rutile VO₂ in P4₂/mnm, point defect La_V, 1 out of 8 by r²SCAN => density of states within about 0.4 eV of the Fermi energy 0.169 states/eV per atom, spin polarisation of the electronic states near the Fermi level 94.98 %, net spin magnetic moment per cell 6 μB, highest spin magnetic moment among all atomic sites 1.546 μB
W₃Cr₂(101) slab in P4/mmm, 11.9 Å thick by HSE => density of states within about 0.2 eV of the Fermi energy 0.423 states/eV per atom, spin polarisation of the electronic states near the Fermi level 0.84 %, highest spin magnetic moment among all atomic sites 3.534 μB
Ti₃Fe₄Ga(110) slab in P4/mmm, 4.1 Å thick by SOGGA (remark: doubtful) => net magnetization 0.52 μB per atom
B4P2AsSb in R3m, (11-20) surface, 6.7 Å film by vdW-DF2 => electron affinity (EA) 4.94 eV
BaZrO3 in Imma, Bi substituting for Zr, 1 in 8 by HISS => theoretical electronic gap between occupied and empty levels 0.000 eV
TeSeO₄ in Pmc2₁ by r2SCAN+D3(BJ) => cell volume per atom 14.5 Å3/atom [measured: TeSeO4 (P1): volume = 15.14 Å³/atom (diffraction)]
Ga₆PAs₄Sb in Pmm2, neutral point defect Sb_Ga (site 3 of 6), relative to the pure elements, supercell of 24 atoms by HSE (remark: doubtful: it includes the strain energy of another functional's geometry) => E_f 2.85 eV
MgCu2-type YbNi₂, neutral point defect V_Ni, calculated in a cell of 24 atoms by r²SCAN => density of states within about 0.4 eV of the Fermi energy 0.732 states/eV per atom
ordered CdSe₀.₅Te₀.₅(010) slab in Cm, 6.7 Å thick by HSE => mean nearest-neighbour distance 2.662 Å, z_max − z_min of the slab's atomic positions 4.989 Å, min. internuclear distance 2.578 Å
MgS in P63mc, Se substituting for S (site 2 of 3), 1 in 24 by HSE06@PBE => theoretical maximum gap around the Fermi energy 4.316 eV, theoretical electronic gap between occupied and empty levels 4.316 eV
A15 Ta₃Au, point defect Hf_Au, 1 out of 8 by GAM => density of states within about 0.4 eV of the Fermi energy 1.061 states/eV per atom
Mo₂VSnS₈ in P3m1, point defect Sb_Mo (site 1 of 2), 1 out of 6 by SOGGA => density of states within about 0.4 eV of the Fermi energy 0.303 states/eV per atom, spin polarisation of the electronic states near the Fermi level -15.62 %, net spin magnetic moment per cell 2.253 μB, highest spin magnetic moment among all atomic sites 0.747 μB
Ag₂CdSiSSe₃ in Cm by r²SCAN => theoretical energy gap 0.89 eV
K₂MgSnS₄ in I4̄2m by r²SCAN => heat of formation -1.24 eV atom⁻¹
ordered Hg₀.₂₅Zn₀.₇₅Se₀.₇₅Te₀.₂₅ in P3m1, point defect Bi_Te, 1 out of 4 by GGA-PBEsol (remark: doubtful: the moment doesn't fit the electron count, so bands are partly filled on this k-mesh) => net spin magnetic moment per cell 0.667 μB, highest spin magnetic moment among all atomic sites 0.121 μB
Ti₃InN in R3̄m, point defect Cd_Ti, 1 out of 21 by GGA-PBEsol => substitution energy E_sub 2.74 eV